formula & symmetry & system & lab value & functional & computed widest gap near the Fermi level [eV] & computed gap between filled and empty levels [eV] \\
\hline
tetradymite-type Sb2SeTe2 & - & - & band gap 0.34 eV (296 K, optical transmission) & M08-SO & 2.291 & 2.291 \\
ordered Mg0.5Zn0.5S & Pmn21, No. 31 & Cd incorporated on the Zn sublattice (CdZn), 1 in 16 & - & r2SCAN+rVV10 & 3.245 & 3.245 \\